crystal & space group & system & measured & functional & remark & result \\
\hline
La-123 (Ba$_2$LaCu$_3$O$_7$) & - & uniaxially strained by -3% along [001] & - & PET-MAD-S 1.6 (machine-learned potential) & - & volume 13 Å³ per atom \\
LiCuFeO2 & Pnma & - & - & PBE+U & - & formation energy -1.4 eV per atom \\
TaAg & P4/nmm & - & - & DFT-PBEsol & - & lowest optical phonon at the zone centre (negative if imaginary) 114.8 cm⁻¹ \\
La4Ni3O8 & I4/mmm & -1% biaxial strain in the (001) plane & - & revPBE & - & spin polarisation near the Fermi level -37.68 %; largest spin moment on one atom 0.521 μB \\
ordered TiSi$_{0.625}$Ge$_{0.375}$ & C2/m & under biaxial strain of -1% in the (100) plane & - & RPBE & doubtful: the average over energy may be far from the value at the Fermi level itself, and can even change the other way & density of states within about 0.4 eV of the Fermi level 0.574 states/eV per atom \\
ordered Ge$_{1.5}$Si$_{1.5}$N$_4$ & R3 & under biaxial strain of -1.6% in the (0001) plane & - & optB88-vdW & - & computed smallest direct gap 3.512 eV \\
MgS & P3m1 & +1% biaxial strain in the (0001) plane & unstrained MgS (Fm-3m): volume = 17.61 Å³/atom (diffraction) & PBEsol+D3(BJ) & - & volume 23 Å³ per atom \\
Ag5CuSn2 & Pm & +2% biaxial strain in the (001) plane & - & PET-OMat-S (machine-learned potential) & - & volume 19 Å³ per atom \\
Li$_2$VNbO$_6$ & Amm2 & keeping the Li$_2$TaNbO$_6$ lattice & - & AM05 & - & computed band gap 2.2 eV \\
Cd$_2$SnCuO$_4$ & P4mm & - & - & LDA+U & - & volume 13 Å³ per atom \\
ordered Al$_{0.2}$Sc$_{0.8}$N & I4/m & uniaxially strained by +1.5% along [001] & - & WC & - & computed smallest direct gap 1.122 eV \\
trigonal Se & - & under biaxial strain of -1.2% in the (0001) plane & - & optB88-vdW & - & lowest optical phonon at the zone centre (negative if imaginary) 119.2 cm⁻¹ \\
Al$_5$C$_3$P & P6$_3$mc & - & - & PET-MAD-S 1.6 (machine-learned potential) & - & bulk modulus 130 GPa \\
RhSe2 & P63/mmc & - & - & PBE+D3(BJ) & - & formation energy -0.1 eV per atom \\
SnSSe & C2/m & - & - & hybrid DFT (HSE06) & - & computed smallest direct gap 1.727 eV \\
SnSe & Pm$\bar{3}$m & - & SnSe (Pnma): formation enthalpy = -91 kJ/mol (298 K, thermochemical tables) & DFT (r2SCAN) & - & formation energy -0.1 eV per atom \\
InAlS$_3$ & P6$_3$/mmc & uniaxial strain ∥ [11$\bar{2}$0]: +1%, transverse dimensions constant & - & DFT (r2SCAN) & - & computed smallest direct gap 1.756 eV \\
AuGaTe$_2$ & P3m1 & under biaxial strain of -2% in the (0001) plane & - & optB88-vdW & - & volume 32 Å³ per atom \\
Sn2Si6C7Ge & P3m1 & +1.6% biaxial strain in the (0001) plane & - & DFT (LDA) & doubtful & energy relative to the unstrained cell 7.453 meV/atom \\
BaPbRu2O6 & I-42m & - & - & MACE-MPA-0 (machine-learned potential) & - & lowest optical phonon at the zone centre (negative if imaginary) -59.08 cm⁻¹ \\
PtAl2 & P-3m1 & - & - & DFT-PBE & - & density of states within about 0.2 eV of the Fermi level 0.341 states/eV per atom \\
SnSrTi2O6 & P4mm & - & - & DFT-PBEsol & - & lowest optical phonon at the zone centre (negative if imaginary) -100.5 cm⁻¹; mean electronic relative permittivity 6.831; long-wavelength refractive index (mean over directions) 2.614; birefringence (extraordinary less ordinary index) -0.186 \\
ordered ZnSe$_{0.5}$S$_{0.5}$ & P$\bar{4}$m2 & +2% equibiaxial strain in (001), other strain components zero & - & PBE+D3(BJ) & - & energy relative to the unstrained cell 6.681 meV/atom; mean in-plane stress, positive in tension 2.806 GPa \\
ordered AgGa$_{0.5}$In$_{0.5}$Te$_2$ & I$\bar{4}$ & - & - & DFT (LDA) & - & volume 30 Å³ per atom \\
Cs2IrCl3I3 & R3m & - & - & SevenNet-l3i5 (machine-learned potential) & - & formation energy -1.1 eV per atom \\
B2 AuMg & Pm-3m & - & volume = 17.31 Å³/atom (diffraction) & DFT-PBE & - & volume 18 Å³ per atom \\
LaLuSi$_2$O$_7$ & C2 & - & - & PET-OMAD-S+D3(BJ) (machine-learned potential) & - & volume 14 Å³ per atom \\
PtZnGe$_2$ & P$\bar{3}$m1 & - & - & DFT (LDA) & - & density 9.791 g/cm³; mean distance to the nearest neighbour 2.539 Å; lattice constant a 3.963 Å; lattice constant c 5.060 Å; mean distance from the Ge site to its 6 nearest neighbours 2.617 Å \\
TaMo$_2$ & I4/mmm & - & - & rSCAN & doubtful: it includes the strain energy of another functional's geometry & formation energy -0.2 eV per atom \\
ordered PdSe$_{0.75}$S$_{1.25}$ & R3 & under biaxial strain of +1% in the (10$\bar{1}$0) plane & - & DFT (r2SCAN) & doubtful: the average over energy may be far from the value at the Fermi level itself, and can even change the other way & density of states within about 0.4 eV of the Fermi level 0.556 states/eV per atom \\
AgCrO$_2$ & R$\bar{3}$m & keeping the NaCrO$_2$ lattice & - & DFT-PBE & - & net magnetic moment 0.8 μB per atom \\
GdNbO$_4$ & I4$_1$/amd & - & - & hybrid DFT (HSE06) & - & net magnetic moment 1.2 μB per atom \\